First-principles data

- ordered Rb0.5Li0.5Ta0.5Nb0.5O3 (R3m, No. 160): revPBE volume 14 Å³ per atom
- Co6SiBi4 (P6_3/mmc, No. 194): GGA-PBE volume 18 Å³ per atom
- CsGeI2Br (Pmmm, No. 47): PET-OMAD-S (machine-learned potential) volume 37 Å³ per atom
- baddeleyite-type NbNO (P2_1/c, No. 14): PET-OMat-S (machine-learned potential) volume 11 Å³ per atom; vs measured: volume = 10.65 Å³/atom (diffraction)
- CdMnTe2 (Cm, No. 8): GGA-PBEsol volume 32 Å³ per atom
- Al2ZnO4 spinel (Fd-3m): GGA-PBE volume 10 Å³ per atom; vs measured: volume = 9.44 Å³/atom (diffraction)
- L12 TiZn3 (Pm-3m): RPBE volume 16 Å³ per atom; vs measured: volume = 15.20 Å³/atom (diffraction)
- NaMgAs (P4/nmm, No. 129), -0.5% strain applied along the [100] axis: DFT-LDA volume 22 Å³ per atom; vs measured: unstrained NaMgAs (P4/nmm): volume = 23.26 Å³/atom (diffraction)